{"formula": "half-Heusler TiIrSb", "xc": "DFT-HSE06", "theoretical band gap [eV]": 1.69, "experiment": "optical gap = 2.4 eV (diffuse reflectance)"}
{"formula": "Ta₉NbSeS₃", "sg": "P4mm", "xc": "r²SCAN+rVV10", "density of states at the Fermi level [per eV per atom]": 0.48}
{"formula": "BaSrPtAu", "sg": "P3m1", "xc": "DFT-r2SCAN", "nearest-neighbour Pt–Au distance [Å]": 2.72, "nearest-neighbour Sr–Pt distance [Å]": 3.19, "nearest-neighbour Ba–Pt distance [Å]": 3.21}
{"formula": "Nb₂MoB₆", "sg": "P6/mmm", "xc": "DFT-r2SCAN", "remark": "metallic, and in good metals electrons carry most of the heat", "K/μ": 1.53, "longitudinal wave speed cL [km/s]": 8.81, "sound velocity vT (shear mode) [km/s]": 5.21, "mean sound velocity vm [km/s]": 5.77, "Debye temperature [K]": 823, "amorphous limit of the lattice thermal conductivity [W/m-K]": 2.5}